Task: estimate the rev-vdW-DF2 result for Ge4 S1 Te3 (space group Pm, no. 6) (+4.5% (010) biaxial strain) (remark: doubtful).
Answer: energy relative to the unstrained cell 17.18 meV/atom

Task: estimate the GGA-PBE result for TaGe2 (space group P6222) (-3% biaxial strain in the (10-10) plane).
Answer: volume 15.7 Å³ per atom
In the lab, unstrained TaGe2 (P6222) shows a volume of 15.79 Å³/atom (diffraction).